First-principles data

cubic CrAl (Fd-3m) / HSE06 / calculated widest gap near the Fermi level 0.229 eV / calculated gap between filled and empty levels 0.229 eV / largest spin moment on one atom 3.345 μB
tetragonal VGeO4 (I-4), neutral vanadium interstitial, 30 atoms per supercell / r2SCAN / calculated widest gap near the Fermi level 0.516 eV / calculated gap between filled and empty levels 0.019 eV
In4Ga2AlP7 (Cm), neutral Al-on-P antisite (site 3 of 7), 42-atom cell / DD-r2SCANH / calculated widest gap near the Fermi level 1.095 eV / largest spin moment on one atom 0.160 μB
monoclinic ordered W0.5Mo0.5S2 (Cm), Nb_{Mo} (site 1 of 2), on 1 of 6 sublattice sites / HSE06+D3(BJ) (remark: doubtful) / calculated widest gap near the Fermi level 0.518 eV / net spin moment of the cell 0.051 μB / largest spin moment on one atom 0.076 μB; vs lab value: undoped W0.5Mo0.5S2 (alloy, P63/mmc): band gap = 1.4 eV (photoluminescence at ambient conditions)
tetragonal BaMg2P2 (I4/mmm), neutral V_{Mg}, 45 atoms per supercell / PBEsol / calculated widest gap near the Fermi level 0.618 eV / calculated gap between filled and empty levels 0.000 eV
monoclinic CoTeBr (Cm), neutral V_{Co}, 36 atoms per supercell / GW (G0W0@r2SCAN) / calculated widest gap near the Fermi level 0.690 eV / calculated gap between filled and empty levels 0.690 eV
monoclinic Ba2CN2Br2 (C2/m), S_{Br}, on 1 of 8 sublattice sites / HISS / calculated widest gap near the Fermi level 3.309 eV / calculated gap between filled and empty levels 2.133 eV / net spin moment of the cell 1 μB / largest spin moment on one atom 0.848 μB
cubic ordered Mg0.25Zn0.75S (P-43m), As_{S}, on 1 of 16 sublattice sites / PBEsol+SOC / calculated widest gap near the Fermi level 1.403 eV / calculated gap between filled and empty levels 0.127 eV; vs lab value: Mg0.25Zn0.75S (alloy, P63mc): band gap = 3.95 eV (film, 300 K, optical transmission)
cubic Sr2ZrMnO6 (Fm-3m) / HSE06 (remark: not the ground state) / calculated widest gap near the Fermi level 3.420 eV / calculated gap between filled and empty levels 3.420 eV / largest spin moment on one atom 2.695 μB
hexagonal zinc metatitanate, Pb_{Ti}, on 1 of 8 sublattice sites / TPSSh / calculated widest gap near the Fermi level 3.479 eV / calculated gap between filled and empty levels 3.479 eV; vs lab value: undoped ZnTiO3 (R-3): band gap = 3.1 eV
monoclinic Sr2CoB2O6 (C2/m), La_{Sr}, on 1 of 6 sublattice sites / r2SCAN (remark: not the ground state) / calculated widest gap near the Fermi level 1.323 eV / calculated gap between filled and empty levels 0.000 eV; vs lab value: undoped Sr2CoB2O6 (C2/m): band gap = 3.5 eV (powder, UV-vis diffuse reflectance)
K2PbZrSe4 (P2/m), Sr substituting for K (site 1 of 2), 1 in 8 / r2SCAN / calculated widest gap near the Fermi level 0.682 eV / calculated gap between filled and empty levels 0.000 eV
trigonal Fr3TeSe (P3), Cl_{Se}, on 1 of 6 sublattice sites / TM / calculated widest gap near the Fermi level 1.399 eV / calculated gap between filled and empty levels 0.000 eV
rhombohedral IGZO (R3m), Rh_{Ga}, on 1 of 4 sublattice sites / HSE06 / calculated widest gap near the Fermi level 2.314 eV / calculated gap between filled and empty levels 2.314 eV / net spin moment of the cell 2 μB / largest spin moment on one atom 1.472 μB; vs lab value: undoped InGaZnO4 (R-3m): band gap = 3.27 eV (powder, optical gap)
tetragonal BaCuAsS4 (I-4), neutral V_{As}, 28 atoms per supercell / M11 (remark: doubtful) / calculated widest gap near the Fermi level 5.291 eV
monoclinic ordered Sn0.5Ge0.5Se2 (Pc), neutral Ge_{i}, 36 atoms per supercell / HSE06 / calculated widest gap near the Fermi level 1.762 eV / calculated gap between filled and empty levels 1.762 eV
cubic aluminum phosphide, Br_{P}, dopant: Br, 3.7% / LDA / calculated widest gap near the Fermi level 1.466 eV / calculated gap between filled and empty levels 0.157 eV; vs lab value: undoped AlP (F-43m): band gap = 2.43 eV
Sb2Se2Te (R3m), Si substituting for Te, 14.3% Si / HSE06+D3(BJ) / calculated widest gap near the Fermi level 0.339 eV / calculated gap between filled and empty levels 0.265 eV
In2GaAl2As5 (I-4m2) / HSE06 / calculated widest gap near the Fermi level 1.299 eV / calculated gap between filled and empty levels 1.299 eV
SrPb2Te3 (P-3m1), neutral Te vacancy (next to 6 Pb), 24-atom cell / r2SCANh / calculated widest gap near the Fermi level 1.366 eV / calculated gap between filled and empty levels 1.366 eV
AgBiW2O8 (C2/m), neutral W interstitial, 24-atom cell / HISS / calculated widest gap near the Fermi level 1.056 eV / calculated gap between filled and empty levels 0.140 eV
monoclinic Mg3Cd2Zn2O7 (Cm) / evGW0@r2SCAN / calculated widest gap near the Fermi level 2.127 eV / calculated gap between filled and empty levels 2.127 eV
monoclinic Hg2ZnS3 (C2) / r2SCAN50 / calculated widest gap near the Fermi level 4.958 eV / calculated gap between filled and empty levels 4.958 eV
SrO6Br2 (Cc), S substituting for O (site 6 of 6), 1 in 24 / DD-RSH-CAM / calculated widest gap near the Fermi level 6.275 eV / calculated gap between filled and empty levels 6.275 eV